Relaxed structures from a DFT study of interstitial Pt in La2O3 (Ia-3)

They can include metastable forms and reference structures, such as a clean host or a free molecule. Learned potentials proposed many of the starting structures, and made any amorphous part.

A periodic cell (La32O48Pt, charge +1, atomic moments summing to 0.9 μB), relaxed in r2SCAN:
81
Lattice="0 0 -11.3787 0 11.3787 0 11.3787 0 0" pbc="T T T"
La 8.51 8.225 -11.371
O 9.867 9.898 -10.262
O 4.067 1.48 -10.215
O 7.249 4.223 -10.21
O 1.564 7.14 -10.228
O 4.453 9.729 -9.977
O 7.043 1.271 -9.89
O 10.244 1.604 -9.931
O 1.144 4.117 -9.918
O 6.83 7.246 -9.927
O 4.194 4.579 -9.806
O 9.902 6.85 -9.8
O 1.443 10.222 -9.799
La 0.029 8.489 -8.886
La 5.588 2.978 -8.807
La 3.152 0 -8.535
La 9.264 0.001 -8.535
La 2.48 5.689 -8.534
La 8.204 5.69 -8.536
Pt 6.511 11.377 -8.535
La 5.588 8.401 -8.263
La 0.03 2.888 -8.183
O 1.443 1.155 -7.269
O 9.902 4.529 -7.268
O 4.193 6.8 -7.264
O 1.144 7.263 -7.152
O 7.039 10.105 -7.179
O 4.452 1.648 -7.093
O 6.83 4.132 -7.143
O 10.242 9.776 -7.14
O 7.249 7.154 -6.86
O 4.064 9.898 -6.855
O 9.867 1.48 -6.807
O 1.564 4.238 -6.843
La 2.814 2.551 -5.667
La 8.511 3.152 -5.698
La 5.687 5.698 -5.661
La 11.349 5.692 -5.682
La 2.817 8.195 -5.682
La 8.528 8.829 -5.655
La 0.034 -0.001 -5.634
La 5.576 0.012 -5.557
O 7.232 1.447 -4.525
O 4.095 4.241 -4.517
O 9.76 7.154 -4.527
O 1.586 9.907 -4.514
O 1.143 1.581 -4.213
O 10.192 4.102 -4.234
O 4.505 7.278 -4.23
O 6.843 9.783 -4.222
O 7.145 4.525 -4.103
O 1.43 6.846 -4.1
O 9.904 10.201 -4.097
O 4.197 1.188 -4.048
La 5.681 2.876 -3.159
La 11.359 8.523 -3.16
La 2.49 0 -2.846
La 8.2 0 -2.846
La 3.146 5.689 -2.846
La 8.839 5.689 -2.845
La 11.361 2.856 -2.532
La 5.68 8.503 -2.531
O 9.906 1.177 -1.594
O 1.431 4.532 -1.589
O 7.145 6.853 -1.589
O 4.197 10.19 -1.644
O 6.842 1.595 -1.469
O 4.505 4.102 -1.461
O 10.19 7.276 -1.458
O 1.142 9.796 -1.478
O 1.587 1.47 -1.177
O 9.761 4.224 -1.164
O 4.095 7.137 -1.174
O 7.234 9.931 -1.167
La 0.036 11.377 -0.055
La 5.576 11.365 -0.135
La 8.528 2.549 -0.037
La 2.818 3.183 -0.007
La 5.688 5.681 -0.031
La 11.348 5.687 -0.009
La 2.815 8.828 -0.025

A periodic cell (La32O48Pt, charge -1, atomic moments summing to 0.4 μB), relaxed in r2SCAN:
81
Lattice="0 0 -11.3787 0 11.3787 0 11.3787 0 0" pbc="T T T"
La 8.523 2.533 -11.355
La 2.857 3.159 -11.356
La 5.695 0.005 -11.335
La 5.684 5.686 -11.334
O 1.622 7.131 -10.261
O 9.757 9.94 -10.264
O 4.097 1.449 -10.194
O 7.283 4.242 -10.194
O 10.198 1.6 -9.912
O 1.182 4.09 -9.911
O 9.878 6.761 -9.921
O 6.852 7.278 -9.896
O 4.528 9.792 -9.896
O 1.5 10.308 -9.92
O 7.146 1.174 -9.763
O 4.234 4.515 -9.762
La -0.001 8.534 -9.294
La 5.691 2.844 -8.834
La 8.841 0.034 -8.496
La 2.538 5.658 -8.498
La 8.259 5.733 -8.484
La 3.121 11.336 -8.484
La 0 2.846 -8.182
La 5.689 8.534 -8.182
O 4.254 6.839 -7.265
O 7.124 10.23 -7.266
O 1.461 1.186 -7.245
O 9.918 4.505 -7.244
O 4.524 1.587 -7.142
O 6.853 4.104 -7.141
O 1.358 7.082 -7.003
O 10.021 9.989 -7.002
O 9.788 1.501 -6.851
O 1.591 4.19 -6.851
O 7.231 7.149 -6.814
O 4.148 9.921 -6.813
Pt 0 8.536 -6.694
La 5.698 0.013 -5.681
La 2.852 2.529 -5.678
La 8.526 3.162 -5.679
La 5.68 5.679 -5.681
La 0.038 0.018 -5.628
La 11.342 5.673 -5.63
La 2.882 8.265 -5.626
La 8.496 8.805 -5.625
O 7.278 1.465 -4.506
O 4.1 4.226 -4.507
O 9.695 7.109 -4.351
O 1.687 9.96 -4.351
O 1.203 1.621 -4.197
O 10.176 4.071 -4.198
O 4.567 7.259 -4.19
O 6.811 9.812 -4.19
O 4.251 1.176 -4.085
O 7.128 4.515 -4.086
O 1.469 6.839 -4.017
O 9.912 10.231 -4.018
La 5.689 2.846 -3.151
La 0 8.536 -3.156
La 2.553 0.034 -2.803
La 8.2 0.003 -2.829
La 3.18 5.688 -2.829
La 8.826 5.658 -2.804
La 0 2.845 -2.533
La 5.691 8.533 -2.504
O 9.901 1.194 -1.592
O 1.477 4.498 -1.593
O 7.128 6.842 -1.555
O 4.252 10.226 -1.556
O 6.839 1.592 -1.426
O 4.542 4.1 -1.426
O 10.231 7.27 -1.422
O 1.149 9.799 -1.421
O 1.572 1.492 -1.139
O 9.808 4.199 -1.139
O 4.117 7.153 -1.145
O 7.261 9.917 -1.147
La 11.374 0.064 -0.042
La 0.006 5.627 -0.041
La 8.493 8.179 -0.033
La 2.887 8.892 -0.031
